First-principles data

With DFT-r2SCAN, we obtain for Al$_{5}$Ge$_{3}$ (space group No. 63) a shear modulus of 33 GPa and a Young's modulus of 86 GPa.
Calculations on Cu$_{2}$MgGeTe$_{4}$ (space group No. 121) with DFT-r2SCAN yield a shear modulus of 22 GPa and a Young's modulus of 57 GPa.
Calculations on Ho8Bi3O8Te (space group P4/mmm) with DFT-r2SCAN yield a shear modulus of 40 GPa and a Young's modulus of 104 GPa.
With DFT-r2SCAN, we obtain for Hf5Si3 (space group I4/mcm) a shear modulus of 62 GPa and a Young's modulus of 163 GPa.
Calculations on high-temperature BaGeO$_{3}$ with DFT-r2SCAN yield a shear modulus of 26 GPa and a Young's modulus of 68 GPa.
Calculations on CaPt2Al2 (space group I4/mmm) with DFT-r2SCAN yield a shear modulus of 33 GPa and a Young's modulus of 91 GPa.
Calculations on BiCuTe (space group No. 62) with r²SCAN+rVV10 yield a shear modulus of 16 GPa and a Young's modulus of 44 GPa.
Calculations on NOF (space group No. 62) with r²SCAN+rVV10 yield a shear modulus of 6 GPa and a Young's modulus of 15 GPa.
Calculations on CdIn$_{2}$GeN$_{4}$ (space group No. 82) with DFT-r2SCAN yield a shear modulus of 63 GPa and a Young's modulus of 166 GPa.
Calculations on Mg$_{6}$WO$_{8}$ (space group No. 65) with DFT-r2SCAN yield a shear modulus of 89 GPa and a Young's modulus of 227 GPa.
With DFT-r2SCAN, we obtain for NbRuSn (space group F-43m) a shear modulus of 29 GPa and a Young's modulus of 82 GPa.
With DFT-r2SCAN, we obtain for Fe2GeS4 (space group I-4) a shear modulus of 27 GPa and a Young's modulus of 69 GPa.
With r²SCAN+D4, we obtain for Hf$_{3}$TeSe$_{5}$ (space group No. 157) a shear modulus of 20 GPa and a Young's modulus of 49 GPa.
Calculations on Hf$_{2}$Ir$_{4}$InSn (space group No. 123) with DFT-PBEsol yield a shear modulus of 98 GPa and a Young's modulus of 257 GPa.
With r²SCAN+U, we obtain for LaTiRuO$_{6}$ (space group No. 182) a shear modulus of 48 GPa and a Young's modulus of 130 GPa.
With DFT-PBEsol, we obtain for Ca$_{3}$N (space group No. 164) a shear modulus of 17 GPa and a Young's modulus of 44 GPa.
With r²SCAN+rVV10, we obtain for beta-MnS (space group F-43m) a shear modulus of 17 GPa and a Young's modulus of 47 GPa.
With DFT-r2SCAN, we obtain for Ti5Fe16Al4Si3 (space group Immm) a shear modulus of 146 GPa and a Young's modulus of 341 GPa.
With DFT-r2SCAN, we obtain for rutile-type ZrO$_{2}$ a shear modulus of 98.8 GPa and a Young's modulus of 257 GPa. When ZrO2 (phase not stated) is measured, the shear modulus is 95 GPa (ceramic, 298 K, dense, CaO-stabilised) and the Young's modulus is 210 GPa (ceramic, sintered).
Calculations on K2PbTeCl2 (space group I4/mmm) with r²SCAN+rVV10 yield a shear modulus of 14.1 GPa and a Young's modulus of 36.2 GPa.
With DFT-r2SCAN, we obtain for LaGaN$_{2}$ (space group No. 33) a shear modulus of 34 GPa and a Young's modulus of 92 GPa.
With r²SCAN+rVV10, we obtain for ordered Cd$_{0.5}$Zn$_{0.5}$Sb$_{2}$ (space group No. 14) a shear modulus of 20 GPa and a Young's modulus of 51 GPa.
With r²SCAN+U, we obtain for NiGeSi$_{2}$O$_{7}$ (space group No. 1) a shear modulus of 94 GPa and a Young's modulus of 242 GPa.
With r²SCAN+rVV10, we obtain for In$_{2}$Ge$_{3}$SiS$_{2}$ (space group No. 156) a shear modulus of 27 GPa and a Young's modulus of 68 GPa.
With DFT-r2SCAN, we obtain for TbScSe$_{2}$ (space group No. 164) a shear modulus of 48 GPa and a Young's modulus of 120 GPa.
With DFT-r2SCAN, we obtain for ScHfN$_{2}$ (space group No. 166) a shear modulus of 186 GPa and a Young's modulus of 444 GPa.
Calculations on MoAlB MAB phase with DFT-r2SCAN yield a shear modulus of 155 GPa and a Young's modulus of 378 GPa. In experiments on it, the shear modulus is 151.2 GPa (layered orthorhombic MoAlB, ceramic, 300 K, resonant ultrasound spectroscopy) and the Young's modulus is 372.9 GPa (layered orthorhombic MoAlB, ceramic, 300 K, resonant ultrasound spectroscopy).
With DFT-r2SCAN, we obtain for Ag2Ge2Sb2Se5S (space group P21) a shear modulus of 12 GPa and a Young's modulus of 32 GPa.
With DFT-r2SCAN, we obtain for Ag$_{4}$CdSn (space group No. 216) a shear modulus of 22 GPa and a Young's modulus of 61 GPa.
With DFT-r2SCAN, we obtain for NaLuO2 (space group R-3m) a shear modulus of 66 GPa and a Young's modulus of 162 GPa.
Calculations on Na$_{4}$SnP$_{6}$O$_{18}$ (space group No. 1) with r²SCAN+rVV10 yield a shear modulus of 27 GPa and a Young's modulus of 68 GPa.
Calculations on Hf$_{2}$ReAl (space group No. 225) with DFT-r2SCAN yield a shear modulus of 78 GPa and a Young's modulus of 203 GPa.